Calculated properties

UPt2In (I4/mmm), +3% biaxial strain in the (001) plane, other dimensions held by DFT-HSE06 -> calculated band gap 0.0 eV
HfNi4Cd (#216) by DFT-PBEsol -> lowest optical phonon at the zone centre (negative if imaginary) 116.8 cm⁻¹
Ag2Sb2MnSe6 (#5), C2-ordered, unlike-pair fraction 44% by DFT-r2SCAN -> density of states within about 0.4 eV of the Fermi level 0.380 states/eV per atom, spin polarisation near the Fermi level 37.44 %, largest spin moment on one atom 4.188 μB, energy relative to the C2/m order 6.046 meV/atom
HfZrNbSe6 (R3) by rev-vdW-DF2 -> volume 24 Å³/atom
BaLaKS3 (#63) by WC (remark: doubtful: it includes the strain energy of another functional's geometry) -> energy of formation -1.7 eV/atom
Ta2GaC MAX phase, under 4 GPa by DFT-r2SCAN -> lattice constant a 3.087 Å, lattice constant c 13.51 Å, density 13.21 g/cm³, mean distance to the nearest neighbour 2.324 Å, shortest distance from Ta to its first shell of neighbours 2.170 Å, longest distance from Ta to its first shell of neighbours 2.170 Å; vs observed: Ta2GaC (P63/mmc) at ambient pressure: a = 3.104, c = 13.57 Å (cell quoted from ICSD 617926), density 13.05 g/cm³ (theoretical density from lattice parameters)
Sr4As2ClBr (#2) by OFR2 (remark: doubtful: it includes the strain energy of another functional's geometry) -> energy relative to the P2/m order with 46% unlike pairs 28.06 meV/atom
CaAu5Ga2 (#71) by DFT-HSE06 -> calculated band gap 0.0 eV
Y2RuPt3Si4 (#115) by r2SCAN+rVV10 -> volume 17 Å³/atom
CdZn3PbO6 (#160) by SevenNet-l3i5 (machine-learned potential) -> bulk modulus 120 GPa
BaAg2Pd (#63), (100) in-plane biaxial strain of -1.6% by vdW-DF-cx -> density of states within about 0.2 eV of the Fermi level 0.366 states/eV per atom
NaBaLaBr6 (#143), +1% biaxial (0001) strain at constant perpendicular cell length by M08-HX -> calculated band gap 7.1 eV
Hg2PoTe (#123) by r2SCAN+SOC -> volume 30 Å³/atom
Fe6AlGaSi4 (#191) by r2SCAN+rVV10 -> calculated band gap 0.0 eV
La2Cu2Cd (Immm) by optB88-vdW -> density of states within about 0.2 eV of the Fermi level 0.888 states/eV per atom
C20H28I2O4 (P21/c) by HSE06+D3(BJ) -> calculated smallest direct gap 4.725 eV, shear modulus (Hill average) 4.49 GPa, Young's modulus (Hill average) 11.47 GPa, Poisson's ratio (Hill average) 0.279